Simulation summary

(110)-oriented FePt5 surface (P4/mmm), 7.7 Å film / HSE06 / calculated energy gap 0.0 eV
(100)-oriented Rb2PdP2 surface (Cmcm), 13.0 Å film / HSE06 / calculated energy gap 0.9 eV
(110)-oriented NbMnCoGa surface (F-43m), 6.2 Å film / HISS / calculated energy gap 0.0 eV
δ-Ni2Al3 (P-3m1) / r2SCAN / calculated energy gap 0.0 eV
In3Bi3TeSe5 (Cm) / r2SCAN / calculated energy gap 0.9 eV
Ca4As2BrI (R-3m) / PBE0-1/3 / calculated energy gap 3.5 eV
(101)-oriented NbPd2Al3 surface (P4/mmm), 14.1 Å film / WC / calculated energy gap 0.0 eV
KBH4 (P42/nmc) / HISS / calculated energy gap 8.0 eV
HfTiS2Se2 (Pm), 2D sheet, 3 layers / r²SCAN+D3(BJ) / calculated energy gap 0.2 eV
orthorhombic lanthanum gallium oxide (Pnma) / HSE06 / calculated energy gap 5.5 eV; vs expt.: band gap = 4.4 eV
(110)-oriented NbMoGe4 surface (C2/m), 9.3 Å film / HSE06 / calculated energy gap 0.0 eV
Ba2SeH2 (I4/mmm) / PBEsol / calculated energy gap 1.9 eV
(10-10)-oriented ZrRhGa surface (P-62m), 12.5 Å film / HSE12s / calculated energy gap 0.0 eV
(11-20)-oriented KZnSb surface (P-6m2), 6.7 Å film / HSE06 / calculated energy gap 1.3 eV
(11-20)-oriented BaCa2Mg2In2 surface (R-3m), 5.1 Å film / HSE06 / calculated energy gap 0.0 eV
YZnSn2 (P4/nmm), (100) surface, 6.5 Å film / r²SCAN+SOC / calculated energy gap 0.0 eV
Ta4CoRu7Al4 (P-43m) / HSE06 / calculated energy gap 0.0 eV
BeGeN2 (Pna21) / HISS / calculated energy gap 6.0 eV; vs expt.: BeGeN2 (Pmc21): band gap = 4.9 eV (powder, diffuse reflectance)
AgZnCdAlS4 (I-4) / QSGW / calculated energy gap 3.5 eV
Ge2C (I41/amd) / HSE06 / calculated energy gap 0.0 eV
(110)-oriented Sr4Cu2Al3 surface (C2/m), 15.5 Å film / r²SCAN+SOC / calculated energy gap 0.0 eV
TaNiGa (I4mm) / HSE06 / calculated energy gap 0.0 eV
Ga3PAs2 (Cmc21), (110) surface, 11.6 Å film / HSE06 / calculated energy gap 1.9 eV
Hf2ZrTaSe8 (Pm) / vdW-DF-cx / calculated energy gap 0.0 eV
(11-20)-oriented SrVZnF6 surface (P312), 10.8 Å film / r²SCAN+rVV10 / calculated energy gap 1.2 eV
HfZr3Se8 (R-3m), 2D sheet, 2 layers / GAM / calculated energy gap 0.5 eV
CdZnSn2As4 (I-4) / PBEsol+D3(BJ) / calculated energy gap 0.0 eV
(010)-oriented Sr2YSbO6 surface (P21/c), 8.8 Å film / HISS+SOC / calculated energy gap 4.6 eV
Co2GaAl, (110)-cut slab, about 8 Å thick / HSEsol / calculated energy gap 0.0 eV
(11-20)-oriented YNi4GaAl2 surface (R-3m), 8.0 Å film / HSE06 / calculated energy gap 0.0 eV
(10-11)-oriented TiPt2Al4 surface (R-3m), 10.9 Å film / HSE12s / calculated energy gap 0.0 eV
(010)-oriented Ca2PtAu surface (P21/m), 4.4 Å film / HSE06 / calculated energy gap 0.0 eV